1. monoclinic Al2C2Ca (P2/m, No. 10), (1 1 0) surface, 10.0 Å film: DFT-PBEsol work function 3.37 eV
2. β-AlGaO3: DFT-PBEsol density 4.768 g/cm³, mean distance to the nearest neighbour 1.807 Å, lattice constant a 12.11 Å, lattice constant b 2.996 Å, lattice constant c 5.713 Å, β of the conventional cell 103.5 °
3. baddeleyite-type O2Ti, (0 0 1) surface, 9.9 Å film: LDA+U (remark: doubtful: the cells may differ in a second way, such as a distortion that only some of them made, so their differences needn't come from the stated change) ionization potential 7.75 eV [experiment: O2Ti (P42/mnm): ionisation energy 7.36 eV (single crystal, (001) face, photoelectron spectroscopy)]
4. hexagonal MoN (P6_3/mmc, No. 194), S(N) defect, 1 in 16: DFT (LDA) density of states within about 0.4 eV of the Fermi level 0.470 states/eV per atom
5. HfZrSi2O8 (I-4): DFT-HSE06 calculated widest gap near the Fermi level 6.189 eV, calculated gap between filled and empty levels 6.189 eV
6. tetragonal Al3CoCuIr (P4mm, No. 99), Cd(Al) defect (next to 4 Cu and 4 Ir), 1 in 12: DFT-r2SCAN density of states within about 0.4 eV of the Fermi level 0.236 states/eV per atom, spin polarisation near the Fermi level 3.07 %, net spin moment of the cell 2.065 μB, largest spin moment on one atom 0.729 μB
7. monoclinic Al3CoNi2 (P2_1/m, No. 11): PET-OMat-S (machine-learned potential) bulk modulus 161 GPa
8. orthorhombic NiGe (Pnma), (100) surface, 5.2 Å film: DFT (LDA) surface energy 1.98 J/m2
9. rhombohedral CdHgS5Zn3 (R3m, No. 160), (11-20) surface, 5.9 Å film: DFT-PBE (remark: doubtful: it includes the strain energy of another functional's geometry) surface energy 0.38 J/m2
10. tetragonal scheelite BiVO4 (I41/a), (001) surface, 8.7 Å film: DFT-PBEsol surface energy 0.48 J/m2
11. cubic ordered BeTe0.75Se0.25 (P-43m, No. 215): PBEsol+D3 calculated band gap 2.91 eV
12. orthorhombic O2V (Pnma, No. 62), (0 1 0) surface, 3.8 Å film: DFT-PBEsol surface energy 0.36 J/m2
13. rhombohedral In3O6Sc (R3, No. 146): DFT-PBEsol lattice constant a 5.464 Å, lattice constant c 14.50 Å
14. wolframite-type O4ScTa, (0 0 1) surface, 10.3 Å film: DFT-PBE mean distance to the nearest neighbour 1.942 Å, distance between the film's outermost nuclei 9.426 Å, shortest distance between two atoms 1.848 Å
15. AuNi2Sn, (110) surface slab, about 9 Å thick, with Sb for the outermost Sn: DFT-PBEsol mean distance to the nearest neighbour 2.579 Å, height between the outermost atoms 7.154 Å, distance from a replaced site to the nearest atom of the rest of the film 2.611 Å
16. monoclinic Cu2Pt (C2/m, No. 12), (1 0 0) surface, 11.9 Å film: PET-MAD-S 1.6 (machine-learned potential) surface energy 2.03 J/m2
17. orthorhombic CoCuNi2 (Pmm2, No. 25): DFT-PBEsol Poisson's ratio (Hill average) 0.311, longitudinal speed of sound in a polycrystal 5.958 km/s, transverse speed of sound in a polycrystal 3.120 km/s, elastic Debye temperature 472.8 K
18. NbTiN2 (P-3m1), (10-10) surface, 5.0 Å film: PET-OMat-S (machine-learned potential) surface energy 1.47 J/m2
19. hexagonal Al5W (P6_322, No. 182), V(Al)^{0} defect (site 1 of 3), 48-atom cell: DFT (LDA) density of states within about 0.4 eV of the Fermi level 0.228 states/eV per atom
20. beta-LiPb (Pm-3m, No. 221), (1 1 0) surface, 7.4 Å film: DFT-PBE work function 3.86 eV
21. β-Ga2Se3: MACE-MPA-0 (machine-learned potential) volume 26.2 Å³/atom [experiment: volume 24.56 Å³/atom (diffraction)]
22. rhombohedral AsISn2 (R-3m, No. 166), (11-20) surface, 8.5 Å film: RPBE density of states within about 0.2 eV of the Fermi level 0.127 states/eV per atom
23. rhombohedral ordered AlP0.5As0.5 (R3m, No. 160), (11-20) surface, 15.8 Å film: DFT (LDA) calculated band gap 0.99 eV
24. hexagonal Co6Ge6Ti (P6/mmm, No. 191), (10-11) surface, 7.6 Å film: DFT-PBE work function 4.83 eV
25. monoclinic GeNbSiTi (Cm, No. 8): DFT-PBE formation energy -0.41 eV/atom
26. wurtzite SZn (P6_3mc, No. 186): DFT-PBE calculated smallest direct gap 2.275 eV [experiment: band gap 3.91 eV (2H, 2 K, gap at Gamma)]
27. rutile MgF2 (P42/mnm): HSE06@PBE calculated smallest direct gap 9.457 eV [experiment: band gap 12.2 eV]
28. cubic BaO6SnSrTi (F-43m, No. 216), Na(Ba) defect, 1 in 4: PET-OMat-S (machine-learned potential) substitution energy 3.89 eV
29. monoclinic NbS4W (Pm, No. 6), 2D sheet, 1 layer: DFT-r2SCAN work function 6.06 eV
30. YScInN3 (C2/m), Ge substituting for In, 25% Ge: DFT-PBE calculated widest gap near the Fermi level 0.977 eV, calculated gap between filled and empty levels 0.000 eV
31. trigonal GeMgN2 (P3m1, No. 156): DFT-PBE calculated smallest direct gap 0.193 eV [experiment: GeMgN2 (Pna21): band gap 4.28 eV (film, optical transmittance)]
32. tetragonal CdHg2Te4Zn (I-42m, No. 121): DFT-PBE (remark: doubtful) shear modulus (Hill average) 12.88 GPa, Young's modulus (Hill average) 34.54 GPa, Poisson's ratio (Hill average) 0.341, longitudinal speed of sound in a polycrystal 2.857 km/s, transverse speed of sound in a polycrystal 1.402 km/s, elastic Debye temperature 144.0 K